Computed values

Crystal & Symmetry & System & Theory & Remark & Result & observed \\
\hline
BaGe2Sn3 & P6/mmm & - & r2SCAN & - & density of states within about 0.2 eV of the Fermi level 0.434 states/eV per atom; Drude plasma energy (mean over directions) 5.346 eV; Drude plasma energy (in the basal plane) 4.058 eV; Drude plasma energy (along c) 7.266 eV; resistivity times mean free path, ρλ (mean over directions) 15.27 10⁻¹⁶ Ω m²; resistivity times mean free path, ρλ (in the basal plane) 22.03 10⁻¹⁶ Ω m² & - \\
AlCdIrTi & #216 & - & SCAN & - & volume 15.4 Å³/atom & - \\
NaRhTe2 & R-3m & - & HSE06 & - & calculated band gap 0.71 eV & - \\
MgHgZn2Se4 & I-42m & - & B1WC & - & calculated band gap 1.81 eV & - \\
Tl$_{2}$SBr$_{5}$Cl & #107 & - & optPBE-vdW & - & formation energy -0.70 eV/atom & - \\
TaVCSi & P-3m1 & - & HSE06 & - & calculated band gap 0.00 eV & - \\
AgSbS$_{2}$ & #62 & - & rVV10 & - & calculated smallest direct gap 1.154 eV & AgSbS2 (miargyrite, monoclinic, Cc): band gap 1.72 eV (powder, diffuse reflectance spectroscopy) \\
Al$_{2}$GaScN$_{4}$ & #10 & - & r2SCAN & - & formation energy -1.29 eV/atom & - \\
BiRuV & #216 & - & PET-MAD-S 1.6 (machine-learned potential) & - & formation energy 0.11 eV/atom & - \\
SnSe & #156 & - & LDA & doubtful: it relaxed to a cell whose proportions differ from the given one's by over 8%; without LO-TO splitting & highest zone-center phonon 144 cm-1 & - \\
Al$_{2}$InN$_{3}$ & #44 & +0.5% biaxial strain in the (010) plane & vdW-DF-cx & - & energy relative to the unstrained cell 0.627 meV/atom; mean in-plane stress, positive in tension 1.796 GPa & - \\
TiScP$_{2}$ & #141 & - & PET-OMAD-S (machine-learned potential) & - & shear modulus (Hill average) 68.23 GPa; Young's modulus (Hill average) 171.1 GPa; elastic constant C11 292.5 GPa; elastic constant C12 28.10 GPa; elastic constant C13 27.94 GPa; elastic constant C33 289.7 GPa & - \\
Hg$_{2}$Cd$_{3}$SeTe$_{4}$ & #160 & -1.6% biaxial strain in the (10-10) plane & HISS & - & calculated band gap 0.95 eV & - \\
Hg$_{2}$PdRb$_{2}$Cl$_{8}$ & #12 & +1.5% shear strain between [010] and [001] & r2SCAN & - & lowest optical phonon at the zone centre (negative if imaginary) 20.19 cm⁻¹; mean electronic relative permittivity 3.193; long-wavelength refractive index (mean over directions) 1.787 & - \\
wurtzite AlN & - & -1.2% biaxial strain in the (10-10) plane & PET-OMat-S+D3(BJ) (machine-learned potential) & - & energy relative to the unstrained cell 3.854 meV/atom; mean in-plane stress, positive in tension -4.948 GPa & - \\
Ag$_{2}$Ni$_{3}$Mg & #164 & - & HSE06 & - & formation energy 0.17 eV/atom & - \\
ZnGeN$_{2}$ & #166 & - & PBEsol+U & - & calculated smallest direct gap 1.215 eV & ZnGeN2 (Pna21): band gap 3.2 eV \\
ordered Mg$_{0.5}$Hg$_{0.5}$Te & #31 & - & PBEsol & - & volume 33.9 Å³/atom & - \\
CuNiTiSi$_{2}$ & #119 & on the lattice of ZrNiCuSi2 & HISS & without LO-TO splitting & highest zone-center phonon 544 cm-1 & - \\
VTaMg$_{4}$As$_{6}$ & #8 & - & PBEsol & without LO-TO splitting & highest zone-center phonon 352 cm-1 & - \\
IrCsSe$_{2}$ & #194 & - & PBEsol & - & elastic constant C13 36.73 GPa; elastic constant C33 77.09 GPa; elastic constant C44 31.60 GPa; Poisson's ratio (Hill average) 0.266; longitudinal speed of sound in a polycrystal 3.666 km/s; transverse speed of sound in a polycrystal 2.069 km/s & - \\
Al2PSb & R3m & +2.4% biaxial strain in the (0001) plane & r2SCAN & - & lattice constant a 4.212 Å; lattice constant c 20.05 Å; density 3.343 g/cm³; mean distance to the nearest neighbour 2.472 Å; shortest distance from Sb to its first shell of neighbours 2.623 Å; longest distance from Sb to its first shell of neighbours 2.665 Å & - \\
AuSbS$_{2}$ & #2 & - & r2SCAN & - & bulk modulus 20 GPa & - \\
HfCuSn & P63mc & - & PET-OMat-S (machine-learned potential) & - & formation energy -0.26 eV/atom & - \\
Ba2Sr2InGa3Al4 & I4mm & - & r2SCAN & - & density 4.449 g/cm³; mean distance to the nearest neighbour 2.943 Å; lattice constant a 6.383 Å; lattice constant c 16.15 Å; mean distance from Ga to its 4 nearest neighbours 2.733 Å; mean distance from In to its 4 nearest neighbours 2.874 Å & - \\
Ga$_{4}$InP$_{4}$Sb & #160 & on the lattice of InGa4As4Sb & vdW-DF3-opt2 & - & calculated band gap 0.00 eV & - \\
Al$_{4}$AuRu$_{3}$ & #47 & - & PBEsol & - & elastic Debye temperature 488.0 K & - \\
MgO & P63mc & - & rigid-ion Morse (force field) & without LO-TO splitting & highest zone-center phonon 719 cm-1 & MgO (rocksalt, Fm-3m): highest zone-centre phonon 396 cm⁻¹ (single crystal, 300 K, infrared spectroscopic ellipsometry) \\
GaIn$_{3}$PSb$_{3}$ & #160 & - & HSE06 & - & volume 31.1 Å³/atom & - \\
SnMgCuAgTe$_{4}$ & #82 & -1% uniaxial strain along [001] & MACE-MPA-0 (machine-learned potential) & - & energy relative to the unstrained cell 0.220 meV/atom; uniaxial stress, positive in tension -0.210 GPa & - \\
SnCdGeO$_{4}$ & #26 & - & SCAN+rVV10 & - & calculated band gap 0.79 eV & - \\
L10 PdCu & P4/mmm & - & HSE06 & doubtful: it includes the strain energy of another functional's geometry & formation energy -0.21 eV/atom & PdCu (Pm-3m): formation enthalpy -25.3 kJ/mol \\